First-principles data

formula; space group; case; method; result; experiment
CdTiO3; Pnma; -; DFT (PBEsol); "mass density 6.324 g/cm^3; mean nearest-neighbor separation 2.021 angstrom; a 5.420 angstrom; unit-cell parameter b 7.618 angstrom; lattice constant c 5.298 angstrom; smallest separation between any cadmium atom and another atom 2.249 angstrom"; density 6.5 g/cm³ (orthorhombic, 298 K), a = 5.421, b = 7.618, c = 5.305 Å (X-ray diffraction, on the paper's own axes)
orthorhombic PtNiGe₂; Pmc2₁, no. 26; under biaxial strain of -2.4% in the (001) plane, other dimensions fixed; PET-OMat-S (machine-learned potential); "energy relative to the unstrained structure 16.42 meV per atom; ⟨σ_∥⟩ (tension positive) -7.721 GPa"; -
rhombohedral AgYS₂; R3̄m, no. 166; -; PET-MAD-S 1.6 (machine-learned potential); V/N 21.5 Å³/atom; -
trigonal Al₄SeS₃; P3m1, no. 156; cell parameters taken from Ga₄SeS₃; r2SCAN+D3(BJ); calculated minimum direct energy gap 2.652 eV; -
monoclinic HfTiBr₈; P2, no. 3; -; PET-MAD-S 1.6+D3(BJ) (machine-learned potential); "Voigt–Reuss–Hill shear modulus 7.88 GPa; Hill-averaged Young's modulus 19.66 GPa"; -
monoclinic MgCd₂ZnTe₄; Pm, no. 6; under 3 GPa; DFT (PBEsol); calculated minimum direct energy gap 1.140 eV; -
trigonal InAl₃B₂N₆; P3m1, no. 156; -; DFT (PBE); conduction-band effective mass 0.49 mₑ; -
tetragonal Pb₂HfTiO₆; P4/mmm, no. 123; -; MACE-MPA-0+D3(BJ) (machine-learned potential); V/N 13.3 Å³/atom; -
hexagonal close-packed platinum; -; -; optB88-vdW; "DOS within ~0.2 eV of E_F 1.978 states/eV per atom; ⟨v_F⟩ 3.602 10⁵ m/s"; -
Sn4SSe3; Pm; +1% uniaxial strain along [001]; rev-vdW-DF2; "a 4.430 angstrom; unit-cell parameter b 4.153 angstrom; lattice constant c 11.70 angstrom; mass density 5.738 g/cm^3; mean nearest-neighbor separation 2.743 angstrom; min. Sn–1NN distance 2.640 angstrom"; -
Ba8Sb4OH2; I4/mmm; -; DFT (PBEsol); hole conductivity effective mass (directional harmonic mean) 0.248 mₑ; -
tetragonal Sr₄As₂O; I4/mmm, no. 139; under uniaxial strain of +1.5% in the [110] direction; GLLB-SC; calculated band-gap energy 2.73 eV; -